{"formula": "MgSiAs2", "sg": "Pna21", "xc": "HSE06@PBE", "calculated lowest direct bandgap [eV]": 2.267, "measured": "MgSiAs2 (I-42d): band gap 1.83 eV"}
{"formula": "cubic Na3BiSe3 (sodium bismuth selenide)", "sg": "P213", "case": "at 2 GPa", "xc": "HSE06 hybrid DFT", "calculated lowest direct bandgap [eV]": 2.510}
{"formula": "trigonal ordered In0.5Ga0.5P", "sg": "P3m1", "case": "+5.4% shear strain between [1-100] and [11-20]", "xc": "PBE0@PBE", "calculated lowest direct bandgap [eV]": 1.931, "measured": "unstrained In0.5Ga0.5P (alloy, F-43m): band gap 1.92 eV (298 K, totally disordered alloy, near 1:1 Ga:In)"}
{"formula": "monoclinic PbGeCO6", "sg": "P2", "case": "at 5 GPa", "xc": "HSE06 hybrid DFT", "calculated lowest direct bandgap [eV]": 2.491}
{"formula": "SnSi6C7", "sg": "R3m", "case": "+2% biaxial strain in the (11-20) plane", "xc": "r2SCAN meta-GGA", "calculated lowest direct bandgap [eV]": 2.357}
{"formula": "wurtzite indium phosphide", "sg": "P63mc", "xc": "SCAN", "calculated lowest direct bandgap [eV]": 1.045, "measured": "InP (P63mc): band gap 1.42 eV (nanostructure, 300 K, photoluminescence)"}
{"formula": "rhombohedral Ba2CdB6O12", "sg": "R-3", "xc": "HSE06@PBE", "calculated lowest direct bandgap [eV]": 6.379}
{"formula": "GaScO3", "sg": "R-3c", "case": "on the lattice of InScO3", "xc": "r2SCAN meta-GGA", "calculated lowest direct bandgap [eV]": 3.066}
{"formula": "monoclinic SrLa2P2Cl2", "sg": "Cc", "case": "+1% biaxial strain in the (001) plane", "xc": "DFT (PBEsol)", "calculated lowest direct bandgap [eV]": 1.053}
{"formula": "cubic sodium tantalate", "case": "at 4 GPa", "xc": "HSE06@PBE", "calculated lowest direct bandgap [eV]": 4.930, "measured": "NaTaO3 (orthorhombic, Pnma) at ambient pressure: band gap 4.1 eV (direct)"}
{"formula": "tetragonal BaCaTi2O6 (barium calcium titanium oxide)", "sg": "P4/mmm", "case": "on the lattice of BaSrTi2O6", "xc": "HSEsol", "calculated lowest direct bandgap [eV]": 3.451}
{"formula": "trigonal Cd3Be3S5Se", "sg": "P3m1", "case": "+2% uniaxial strain along [0001]", "xc": "GLLB-SC", "calculated lowest direct bandgap [eV]": 2.740}